Calculated properties

LiBiOSe (No. 129)
functional: HSE
calculated lowest direct bandgap: 2.093 eV

KHO (No. 36)
functional: DD-r2SCANH
calculated lowest direct bandgap: 8.251 eV

Na2InYI6 (No. 146), on the lattice of Na2InBiI6
functional: GGA-PBEsol
calculated lowest direct bandgap: 2.474 eV

CdN6 (No. 5), +2.4% uniaxial strain along [100], other dimensions held
functional: HSE
calculated lowest direct bandgap: 3.590 eV

BeZnTe2 (No. 115), +1.6% uniaxial strain along [110], other dimensions held
functional: HSE12s
calculated lowest direct bandgap: 2.782 eV

Ga3AlAsSb3 (No. 25), -1.2% biaxial strain in the (100) plane
functional: SCAN0
calculated lowest direct bandgap: 1.785 eV

famatinite InGa3As4, at 6 GPa
functional: HSE
calculated lowest direct bandgap: 1.502 eV
measured: In0.25Ga0.75As (alloy, F-43m): band gap = 1.18 eV (film, strained on GaAs, optical measurement)

KCd2GaSe4 (No. 82)
functional: HSE
calculated lowest direct bandgap: 1.579 eV

LaAsO3 (R3m)
functional: HSE
calculated lowest direct bandgap: 5.534 eV

Mg3CdO4 (No. 47), -0.75% uniaxial strain along [100]
functional: DD-RSH-CAM
calculated lowest direct bandgap: 6.002 eV

LuInF4 (No. 15)
functional: HSE03+SOC
calculated lowest direct bandgap: 3.643 eV

orthorhombic BaSi2, -2% uniaxial strain along [010]
functional: r²SCAN
calculated lowest direct bandgap: 1.144 eV
measured: BaSi2 (Pnma): smallest direct gap = 1.39 eV (film, 500 nm, 295 K, direct absorption edge from photocurrent spectrum)

GeBi2SeTe3 (R3m), +3.6% biaxial strain in the (11-20) plane
functional: HSE
calculated lowest direct bandgap: 0.310 eV

hexagonal La2O3 (No. 164), -1% uniaxial strain along [1-100]
functional: DD-RSH-CAM
calculated lowest direct bandgap: 6.486 eV
measured: La2O3 (C-form, Ia-3): optical gap = 5.6 eV (film, onset of strong absorption, UV absorption edge)

Cd5S3Se2 (No. 119), +1% uniaxial strain along [001]
functional: HSE
calculated lowest direct bandgap: 1.718 eV
strain energy Es: 0.241 meV atom⁻¹
applied uniaxial stress (σ > 0 for tension): 0.292 GPa

KNbO3 (No. 38), +3.38% shear strain between [001] and [100]
functional: WC
calculated lowest direct bandgap: 3.042 eV

GeSi4C5 (P3m1), on the lattice of SnSi4C5
functional: TPSSh
calculated lowest direct bandgap: 3.506 eV

Mg5SSeTe3 (R3m), +1.6% uniaxial strain along [0001], other dimensions held
functional: r²SCAN
calculated lowest direct bandgap: 2.205 eV

YSc5AlN7 (R3m), -2% uniaxial strain along [1-100]
functional: r2SCANh
calculated lowest direct bandgap: 1.890 eV
strain energy Es: 5.369 meV atom⁻¹
applied uniaxial stress (σ > 0 for tension): -7.687 GPa

C2MgN2S2 (No. 14)
functional: HSE06+D3(BJ)
calculated lowest direct bandgap: 4.733 eV
hole conductivity effective mass (directional harmonic mean): 2.011 m_0

LuMoN3 (Cmcm)
functional: HSE
calculated lowest direct bandgap: 1.652 eV

tetragonal rutile SnO2, +1% biaxial strain in the (100) plane
functional: HSE
calculated lowest direct bandgap: 2.805 eV
strain energy Es: 2.266 meV atom⁻¹
half-trace of the in-plane stress tensor (compression negative): 2.986 GPa
measured: unstrained SnO2 (P42/mnm): band gap = 3.5 eV (approximate)

LuInB2O6 (R-3), on the lattice of LuGaB2O6
functional: HSE
calculated lowest direct bandgap: 7.081 eV

AlSiO3 (P-31m)
functional: DD-PBE0+SOC
calculated lowest direct bandgap: 8.818 eV